Simulation summary

- LiSn (space group P2/m): PBE formation energy -0.33 eV per atom [experiment: LiSn (ζ): formation enthalpy = -70.2 kJ/mol]
- CeRu4Si4 (space group No. 139): r2SCAN formation energy -0.82 eV per atom
- Ba2Lu2O5 (space group No. 55): HSE06 formation energy -3.17 eV per atom
- CaCd3O4 (space group Cmmm): HSE06 theoretical band gap 1.59 eV
- AlSi7 (space group No. 121): PBE density 2.19 g/cm³, energy above competing phases 119 meV/atom, cohesive energy 4.30 eV/atom, states at Fermi level 0.40 per eV per atom
- CdVAsO6 (space group No. 8): a learned potential, which relaxed it where DFT didn't volume, as a learned potential alone relaxes it 13.04 Å³ per atom
- AgTe3 (space group P21/c): r2SCAN volume 34.5 Å³ per atom [experiment: AgTe3 (R3m): volume = 28.44 Å³/atom (diffraction)]
- RbCoO2 (space group I-42d): r2SCAN density 4.61 g/cm³, energy above competing phases 8 meV/atom, cohesive energy 4.22 eV/atom [experiment: RbCoO2 (orthorhombic, Pbca): density = 4.46 g/cm³ (powder, directly measured, not X-ray density)]